DFT results

We ran PET-OMat-S (machine-learned potential) on Dy2Hf2O7 [Fd-3m] (+1% uniaxial strain along [110]) and found that its volume is 13.2 Å³ per atom.

We ran LDA on Ba2ZrMoO6 [Fm-3m, No. 225] ([111] axis strained uniaxially by -2.4%) and found that its calculated band gap is 0.00 eV.

When rutile SnO2 is calculated with LDA, the volume is 11.9 Å³ per atom. When SnO2 (P42/mnm) is measured, the volume is 11.91 Å³/atom (diffraction).

We ran PBEsol on Mn3Sn [P63/mmc, No. 194] (magnetic moments reversed on every other (0001) plane) and found that its volume is 13.3 Å³ per atom.

We ran PBE on Pb2ScTaS6 [C2/m, No. 12] and found that its volume is 23.2 Å³ per atom.

We ran LDA on Nb4C3N [Pm-3m, No. 221] and found that its shear modulus (Hill average) is 211.6 GPa, its Young's modulus (Hill average) is 524.2 GPa, its elastic constant C11 is 744.4 GPa, its elastic constant C12 is 128.8 GPa and its elastic constant C44 is 164.1 GPa.

When AuCu3-type YIn3 is calculated with SCAN (remark: doubtful: it includes the strain energy of another functional's geometry), the formation energy is -0.62 eV per atom.

When Re6SiGeC2 [P4/mmm, No. 123] is calculated with PBE, the volume is 13.4 Å³ per atom.